Calculated properties

Compound	Symmetry	Case	Functional	Remark	Result	expt.
HfGeO₄	Pnc2, No. 30	-	MACE-MPA-0 (machine-learned potential)	doubtful: it relaxed to a cell whose proportions differ from the given one's by over 8%	incompressibility 230 GPa	HfGeO4 (I41/a): bulk modulus = 242 GPa (high-pressure angle-dispersive powder X-ray diffraction)
BiSb₃Te₆	Pm, No. 6	[010] axis strained uniaxially by -2%	PBE+D3(BJ)	-	E_strained − E_unstrained 2.019 meV atom⁻¹; stress along the uniaxial loading direction (positive for tension) -1.014 GPa	-
Pd₅Pt₅Ba₂	Cmmm, No. 65	-	PET-OMat-S (machine-learned potential)	-	formation energy per atom -0.45 eV per atom	-
Na₂Cs₂OBr₂	I4/mmm, No. 139	-	PBE+D3(BJ)	-	density 3.204 g/cc; average nearest-neighbor distance 2.560 Å; lattice constant a 5.957 Å; lattice parameter c 14.24 Å; average distance from the Cs site to its 2 nearest neighbors 2.978 Å	-
A15 IrTi₃	-	-	r2SCAN	-	lowest zone-centre optic mode frequency (negative when imaginary) 97.66 cm-1	-
rutile GeO₂	-	-	PBEsol	-	volume per atom 9.5 Å3/atom	volume = 9.21 Å³/atom (diffraction)
Fe5Co3Mn2	P4/mmm	-	LDA	-	volume per atom 10.4 Å3/atom	-
Zn₃CdMgTe₅	R3m, No. 160	-	PET-OMat-S (machine-learned potential)	-	shear modulus (VRH average) 16.52 GPa; Hill-averaged Young's modulus 43.39 GPa; elastic modulus C11 61.17 GPa; elastic modulus C12 29.07 GPa; elastic modulus C13 23.52 GPa; elastic modulus C33 73.80 GPa	-
ilmenite-type ZnGeO3	R-3	-	PBEsol	-	lattice constant a 4.984 Å; lattice parameter c 13.83 Å; density 6.230 g/cc; average nearest-neighbor distance 1.903 Å; minimum first-shell distance around Ge 1.881 Å; maximum distance from Ge to its first-shell neighbors 1.941 Å	a = 4.957, c = 13.86 Å (ilmenite type, high-pressure phase)
MoTiH	Cm, No. 8	-	PET-OMat-S (machine-learned potential)	-	volume per atom 11.5 Å3/atom	-
SnO2	P3221	-	r2SCAN	-	relative energy (rutile phase = 0) 420.7 meV atom⁻¹	-
Ti₂CaBaO₆	Pmm2, No. 25	[010] axis strained uniaxially by +1.5%	MACE-MPA-0 (machine-learned potential)	-	volume per atom 12.9 Å3/atom	-